Computed values

[r2SCAN] K2LiAs in Cmcm, orthorhombic: mean atomic volume = 30 Å^3/atom
[PET-MAD-S 1.6 (machine-learned potential)] KO3Cl in Pnma, orthorhombic: mean atomic volume = 17 Å^3/atom [expt.: volume = 17.35 Å³/atom (296 K, diffraction)]